{"formula": "tin sulfide SnS2", "case": "2D slab, uniaxial strain εxx = -0.8%, x ∥ shortest lattice vector", "xc": "HSE06@PBE", "theoretical band gap [eV]": 2.31}
{"formula": "Co3Ge2Se2", "sg": "R-3m", "case": "-2.4% uniaxial strain along [0001]", "xc": "PBEsol", "theoretical band gap [eV]": 0.00}
{"formula": "BiSbSe2Te", "sg": "R3m", "case": "+2.4% biaxial strain in the (0001) plane, other dimensions held", "xc": "PBE+D3(BJ)", "theoretical band gap [eV]": 0.37, "lab value": "unstrained BiSbSe2Te (tetradymite solid solution, R-3m): band gap 0.3 eV (77 K, scanning tunneling spectroscopy)"}
{"formula": "2H-GaAs", "case": "uniaxial strain ∥ [0001]: +1.5%, transverse dimensions constant", "xc": "PW91", "remark": "doubtful: the gap is so narrow that the bands may be crossed or inverted", "theoretical band gap [eV]": 0.02, "lab value": "GaAs (phase not stated): band gap 1.43 eV (low-temperature grown)"}
{"formula": "TeMoO6", "sg": "P4/mmm", "case": "pressurized to 5 GPa", "xc": "r2SCAN", "theoretical band gap [eV]": 0.78}
{"formula": "silver indium oxide AgInO2", "sg": "Cmcm", "case": "constrained to the AgFeO2 lattice", "xc": "PBE", "theoretical band gap [eV]": 0.48, "lab value": "unstrained AgInO2 (R-3m): optical gap 1.9 eV (optical onset)"}
{"formula": "titanium niobium aluminum carbide TiNbAlC", "sg": "P-3m1", "xc": "WC", "theoretical band gap [eV]": 0.00}
{"formula": "Hf3ZrS8", "sg": "P-4m2", "case": "at 12 GPa", "xc": "r2SCAN", "theoretical band gap [eV]": 0.80}
{"formula": "BSb", "case": "sheet, +3.6% biaxial strain in its plane", "xc": "HSE06", "theoretical band gap [eV]": 0.69}
{"formula": "CdZn5S6", "sg": "Cm", "case": "+2.4% biaxial strain in the (100) plane, other dimensions held", "xc": "PW91", "theoretical band gap [eV]": 1.74}
{"formula": "zinc tin bromide ZnSnBr6", "case": "2D slab, +4% equibiaxial in-plane strain", "xc": "HSE06", "theoretical band gap [eV]": 3.12}
{"formula": "ordered Zr0.5Ti0.5N", "sg": "C2/m", "case": "-4.5% [001] uniaxial strain", "xc": "r2SCAN", "theoretical band gap [eV]": 0.00}
{"formula": "ordered Cd0.5Zn0.5SnO3", "sg": "R3", "xc": "HSE06@PBE", "theoretical band gap [eV]": 2.91}
{"formula": "lanthanum yttrium oxide LaYO3", "sg": "P3m1", "xc": "LDA (VWN)", "theoretical band gap [eV]": 3.96}
{"formula": "ScYAl2O6", "sg": "P-3m1", "case": "-3% biaxial strain in the (0001) plane, other dimensions held", "xc": "PBEsol0", "theoretical band gap [eV]": 6.62}
{"formula": "Mg2SiO4", "sg": "I4/mmm", "xc": "r2SCAN", "theoretical band gap [eV]": 4.32, "lab value": "Mg2SiO4 (forsterite, Pnma): band gap 8.4 eV (single crystal)"}